At the SevenNet-0 (machine-learned potential) level, hexagonal HfVN2 [P-6m2] shows a mean atomic volume of 10 A^3/atom. At the LDA level, tetragonal PbHfO2S [P4/mmm] (at 6 GPa) shows a mean atomic volume of 16 A^3/atom. According to PBE, monoclinic Nb2AsP [Cm] (+0.8% uniaxial strain along [100]) has a mean atomic volume of 17 A^3/atom. At the PBE level, rhombohedral InGa3Sb4 [R3m] (at 2 GPa) shows a mean atomic volume of 30 A^3/atom. According to r2SCAN, cubic CsMoIn2F6 [Fm-3m] has a mean atomic volume of 22 A^3/atom. At the CHGNet 0.3.0 (machine-learned potential) level, full-Heusler MnPd2Ge (-1.5% biaxial strain in the (001) plane) shows a mean atomic volume of 15 A^3/atom. At the r2SCAN level, Nb2CSi [Pmc21] shows a mean atomic volume of 14 A^3/atom. At the vdW-DF2 level, hexagonal WMoO2S2 [P-6m2] (at 6 GPa) shows a mean atomic volume of 15 A^3/atom. At the PET-OMat-S (machine-learned potential) level, hexagonal Ru9Rh [P-6m2] (+2.4% biaxial strain in the (0001) plane) shows a mean atomic volume of 14 A^3/atom. At the LDA level, H2CdO2 [P-3m1] (-1% biaxial strain in the (0001) plane) shows a mean atomic volume of 9 A^3/atom. In the lab, unstrained H2CdO2 (Cm) shows a volume of 9.85 Å³/atom (diffraction). At the rev-vdW-DF2 level, NaAlSi [P4/nmm] shows a mean atomic volume of 21 A^3/atom. Measurements on it find a volume of 21.03 Å³/atom (diffraction). At the LDA level, orthorhombic Ca2CdGeO5 [Pmm2] shows a mean atomic volume of 19 A^3/atom. At the MACE-MPA-0 (machine-learned potential) level, Ag2CuSn [Pmm2] (-2% biaxial strain in the (001) plane) shows a mean atomic volume of 18 A^3/atom. At the PBEsol level, Ge3SiO8 [R-3] (+0.8% uniaxial strain along [1-100]) shows a mean atomic volume of 8 A^3/atom. According to GFN1-xTB (tight binding), CaF2-type NiSi2 (at 8 GPa) has a mean atomic volume of 14 A^3/atom. Measurements on NiSi2 (Fm-3m) at ambient pressure find a volume of 13.17 Å³/atom (diffraction). According to PET-OMat-S (machine-learned potential), cubic NiCu2 [Fm-3m] has a mean atomic volume of 14 A^3/atom. At the rSCAN level, cubic Ba2SnTiO6 [Fm-3m] shows a mean atomic volume of 13 A^3/atom. According to PBE, rhombohedral LiY3Pd2Ag2 [R-3m] has a mean atomic volume of 23 A^3/atom. According to AM05, rock-salt SnSb has a mean atomic volume of 29 A^3/atom. As measured, SnSb (Fm-3m) has a volume of 28.79 Å³/atom (diffraction). At the PET-OMat-S (machine-learned potential) level, rhombohedral YAl4N5 [R-3m] shows a mean atomic volume of 10 A^3/atom. According to GFN1-xTB (tight binding), hexagonal ScGa3N4 [P-6m2] (remark: doubtful: it relaxed to a cell whose proportions differ from the given one's by over 8%) has a mean atomic volume of 12 A^3/atom. At the PBEsol level, tetragonal YBaCuRuO5 [P4mm] (+0.8% biaxial strain in the (001) plane) shows a mean atomic volume of 13 A^3/atom. At the PBE level, tetragonal HfZr3N4 [P4/mmm] shows a mean atomic volume of 12 A^3/atom. At the PET-OMat-S (machine-learned potential) level, cubic CoRhPdSn [F-43m] (at 15 GPa) shows a mean atomic volume of 14 A^3/atom.